First-principles data

compound  space group  experiment  theory  remark  formation energy from the elements [eV atom⁻¹]
Sn3Si5C4Ge4  P3m1  -  GGA-PBEsol  -  0.5
Hf3Co3GeSi2  P-6  -  DFT-LDA  -  -0.8
PtAg  P-6m2  -  DFT-LDA  doubtful: it includes the strain energy of another functional's geometry  0.0
Y5Co15C4  P4/mmm  -  GGA-PBE  -  -0.1
MnRhNiSn  F-43m  -  RPBE  -  -0.3
Zr3CN2  C2/m  -  GGA-PBEsol  -  -1.7
LiAlSbNbO6  Pm  -  GGA-PBEsol  -  -2.4
CaSrTiZrO6  F-43m  -  GGA-PBE  doubtful: it includes the strain energy of another functional's geometry  -3.1
AuCuSn2  R-3  -  PBE+D3(BJ)  doubtful: it includes the strain energy of another functional's geometry  -0.1
Ge2VSbTe5  P3m1  -  DFT-LDA  doubtful: it includes the strain energy of another functional's geometry  -0.1
TiMoCN  R3m  -  DFT-LDA  -  -1.1
wurtzite gallium(III) arsenide  -  GaAs (F-43m): formation enthalpy = -71 kJ/mol (298 K, thermochemical tables)  MACE-MPA-0 (machine-learned potential)  -  -0.4